{"formula": "(001) BiInS3 surface", "sg": "Pnma", "case": "13.0-Å-thick slab", "experimental value": "BiInS3 (Pnma): band gap = 1.3 eV (film, 500 nm, optical absorption)", "xc": "HISS", "theoretical minimum vertical band gap [eV]": 3.015}
{"formula": "(100) SiGe surface", "sg": "Pmma", "case": "7.8-Å-thick slab passivated with hydrogen", "xc": "r2SCAN+SOC", "theoretical minimum vertical band gap [eV]": 1.320}